First-principles data

zinc blende CdTe in F-43m (cell and ions relaxed in r2SCAN+rVV10) was studied in HSE, where its theoretical VBM–CBM gap equals 1.54 eV. In experiments on it, the band gap is 1.45 eV (bulk).

Within RPBE, AgTe in Pnma (remark: it relaxed far from the starting structure) is found to have an a-axis length of 20.712 Å, a unit-cell edge length b of 9.026 Å and a c of 4.991 Å. Experimentally, it has a = 20.1, b = 8.882, c = 4.614 Å (diffraction, on the paper's own axes).